When SnSi2 [I-4m2] is calculated with PBEsol, the mass density is 3.963 g/cm^3, the ⟨dNN⟩ is 2.487 Å, the a-axis length is 4.096 Å, the c-axis lattice parameter is 17.47 Å and the mean Sn-site bond distance (CN = 4) is 2.566 Å. We ran revPBE on face-centered cubic Ba and found that its electronic density of states near the Fermi level (within about 0.2 eV) is 1.234 states/eV per atom and its mean Fermi speed is 4.421 10⁵ m/s. When Ta3WC2 [P3m1] is calculated with r²SCAN, the electronic density of states near the Fermi level (within about 0.2 eV) is 0.285 states/eV per atom, the GH is 153.0 GPa, the Young's modulus (Voigt–Reuss–Hill average) is 389.6 GPa, the C11 is 508.7 GPa, the C12 is 169.6 GPa and the C13 is 170.6 GPa. We ran PBEsol on ordered BeTe0.75S0.25 [P-43m] and found that its cell volume per atom is 19.9 Å³/atom. When B1 CsH is calculated with PBE, the C44 is 5.75 GPa, the polycrystalline Poisson's ratio ν (Hill average) is 0.199, the vL (polycrystal) is 2.330 km/s, the polycrystalline transverse sound velocity is 1.429 km/s and the θD from the mean sound velocity is 146.1 K. When AlBaGeH [P3m1] is calculated with PBEsol, the C33 is 63.12 GPa, the C44 is 43.48 GPa, the polycrystalline Poisson's ratio ν (Hill average) is 0.190, the vL (polycrystal) is 4.676 km/s, the polycrystalline transverse sound velocity is 2.894 km/s and the θD from the mean sound velocity is 346.1 K. When Ba4SO3 [Pm-3m] is calculated with PET-OMAD-S (machine-learned potential) (remark: doubtful: the cell and its end members may not have kept one structure), the mixing enthalpy with respect to Fm-3m BaS and Fm-3m BaO is 188.7 meV per atom. When 2H-SiC is calculated with GFN1-xTB (tight binding), the relative energy vs. the sphalerite-type polymorph is 40.90 meV per atom. When hexagonal HfB2 (at 10 GPa) is calculated with PBEsol (remark: doubtful), the room-temperature resistivity is 4.1 micro-ohm cm. When HfB2 (hexagonal, P6/mmm) at ambient pressure is measured, the resistivity is 9 μΩ cm. When rocksalt YS (+2% uniaxial strain along [110], other dimensions held) is calculated with PBEsol (remark: without LO-TO splitting), the highest phonon wavenumber at q = 0 (without LO–TO splitting) is 299 cm^-1. We ran HSE06 on BN [Fmm2] and found that its calculated bandgap is 4.67 eV. Experiment gives BN (hexagonal, P63/mmc) a band gap of 6.4 eV (approximate). We ran PBEsol on rhombohedral perovskite GaLaO3 (remark: without LO-TO splitting) and found that its highest phonon wavenumber at q = 0 (without LO–TO splitting) is 696 cm^-1. When PdTe2 [P-3m1] (+2.4% biaxial strain in the (0001) plane) is calculated with PET-MAD-S 1.6 (machine-learned potential), the total energy per atom referenced to zero strain is 9.249 meV per atom and the mean in-plane normal stress in the tension-positive convention is 2.380 GPa. We ran MACE-MPA-0 (machine-learned potential) on Mo2NbTi [Fm-3m] and found that its lowest optical phonon frequency at Γ (imaginary shown as negative) is 160.1 cm^-1. We ran PBEsol on HSE06 bands+SOC on Mg3ZnO4 [Pm-3m] and found that its directionally averaged electron mobility at 300 K is 300.6 cm²/(V s), its electron mobility (strain-plane average, 300 K) is 300.6 cm²/(V s) and its 300 K electron mobility, perpendicular to the plane of strain is 300.6 cm²/(V s). We ran PBEsol on Ca2TeS [P4/mmm] and found that its compression modulus is 48 GPa. We ran HSE06@PBE on rocksalt KF and found that its calculated bandgap is 8.41 eV. In experiments on it, the band gap is 10.8 eV. We ran LDA on VTiC2 [R-3m] (remark: doubtful: it includes the strain energy of another functional's geometry) and found that its enthalpy of formation is -0.72 eV/atom. When PtCu3 [Pm-3m] (+1.5% biaxial strain in the (111) plane) is calculated with r²SCAN, the cell volume per atom is 12.7 Å³/atom. When Cd2SrAs2 [P-3m1] is calculated with HSE06@PBE, the calculated smallest direct gap is 0.914 eV. We ran r²SCAN on NaCl-type SnSb and found that its electron-phonon coupling parameter is 0.625 and its conduction-electron mean free path at 300 K is 9.692 nm. In experiments on SnSb (alloy, R-3m), the electron–phonon coupling constant is 0.52 (by McMillan's formula, inverted McMillan formula). When β-cristobalite SiO2 [I-42d] is calculated with GW (G0W0 from LDA), the calculated smallest direct gap is 9.168 eV. Experiment gives SiO2 (P42/mnm) an optical gap of 8.75 eV (single crystal, 290 K, optical absorption threshold). We ran r²SCAN on hexagonal diamond Si [P63/mmc] (-3% biaxial strain in the (10-10) plane) and found that its cell volume per atom is 19.2 Å³/atom. In experiments on unstrained Si (Fd-3m), the volume is 20.02 Å³/atom (diffraction). When Mo3TaN4 [P-6m2] is calculated with PBE, the electronic density of states near the Fermi level (within about 0.2 eV) is 0.338 states/eV per atom.